Simulation summary

BaNiO2 in Cmcm / rigid-ion Morse (force field) (remark: doubtful: it relaxed to a cell whose proportions differ from the given one's by over 8%) / mean atomic volume 17.2 Å³ per atom; vs lab value: volume 15.66 Å³/atom (diffraction)